DFT results

Within DFT-LDA, ordered W0.5Mo0.5SSe [Cm, #8] is found to have a mean atomic volume of 18.5 Å³/atom.
Within DFT (PBEsol), LaAl3C3 [P63/mmc] is found to have a mean atomic volume of 13.3 Å³/atom.
Within DFT (PBEsol), ZrTaSi2 [Pmc2_1, #26] is found to have a mean atomic volume of 16.0 Å³/atom.
La2TiBiO6 [R3, #146] (at 4 GPa) was studied in MACE-MPA-0+D3(BJ) (machine-learned potential) (remark: doubtful: it relaxed to a cell whose proportions differ from the given one's by over 8%), where its mean atomic volume equals 13.9 Å³/atom.
Within DFT (PBE), HgLaTe2 [R-3m, #166] is found to have a mean atomic volume of 35.8 Å³/atom.
CoAg [P-6m2, #187] was studied in DFT (PBEsol), where its mean atomic volume equals 13.8 Å³/atom.
ordered GeS0.5Se1.5 [C2, #5] (-1.6% uniaxial strain along [001]) was studied in PET-MAD-S 1.6 (machine-learned potential), where its mean atomic volume equals 26.8 Å³/atom.
Within DFT (PBE), pyrite-type tin dioxide is found to have a mean atomic volume of 11.4 Å³/atom. Experimentally, SnO2 (P42/mnm) has a volume of 11.97 Å³/atom (diffraction).
ordered In0.5Ga0.5P0.5As0.5 [P3m1, #156] (at 1 GPa) was studied in DFT (PBEsol), where its mean atomic volume equals 23.7 Å³/atom.
ordered Mg0.25Zn0.75Se [Pm-3m, #221] was studied in DFT-LDA, where its mean atomic volume equals 18.3 Å³/atom.
Within PBE+D3(BJ), Sn2PtS5Se [Cm, #8] is found to have a mean atomic volume of 21.5 Å³/atom.
Within PET-MAD-S 1.6 (machine-learned potential), TiHfCN [R3m, #160] (+0.5% uniaxial strain along [11-20]) is found to have a mean atomic volume of 11.0 Å³/atom.
Within DFT (PBEsol), Si3GeSn2 [Imm2, #44] (+1.5% biaxial strain in the (001) plane) is found to have a mean atomic volume of 25.3 Å³/atom.
Within r2SCAN meta-GGA, PtSb [P6_3/mmc, #194] (started as wurtzite) is found to have a mean atomic volume of 24.6 Å³/atom.
In5Sb4As [R3m] was studied in vdW-DF-cx, where its mean atomic volume equals 34.3 Å³/atom.
Within MACE-MPA-0 (machine-learned potential), Al4C2Ge [R3m, #160] (at 9 GPa) (remark: doubtful: it relaxed to a cell whose proportions differ from the given one's by over 8%) is found to have a mean atomic volume of 13.4 Å³/atom.
Ga3O4 [Fd-3m, #227] was studied in r2SCAN meta-GGA, where its mean atomic volume equals 10.9 Å³/atom.
ZrTaWSi6 [P2, #3] (-0.75% uniaxial strain along [010]) was studied in PET-MAD-S 1.6 (machine-learned potential), where its mean atomic volume equals 14.5 Å³/atom.
Within PET-OMat-S (machine-learned potential), cobalt (Co) [I4/mmm, #139] is found to have a mean atomic volume of 11.0 Å³/atom. When Co (Fm-3m) is measured, the volume is 11.13 Å³/atom (diffraction).
Within r2SCAN meta-GGA, Sr3Zr2RuO9 [P4/mmm] is found to have a mean atomic volume of 13.6 Å³/atom.
ordered Ba0.5Sr0.5Sb2O6 [P2/m, #10] (-0.75% biaxial strain in the (001) plane) was studied in MACE-MPA-0 (machine-learned potential), where its mean atomic volume equals 15.6 Å³/atom.
Within DFT (PBEsol), LuAgV4O12 [P-1] (-1% biaxial strain in the (001) plane) is found to have a mean atomic volume of 14.4 Å³/atom.
Within SCAN, KBiHf2O6 [Pmm2, #25] (-1.5% uniaxial strain along [010]) is found to have a mean atomic volume of 13.8 Å³/atom.
Within DFT (PBEsol), FeCo2Ni [P4/mmm, #123] is found to have a mean atomic volume of 10.7 Å³/atom.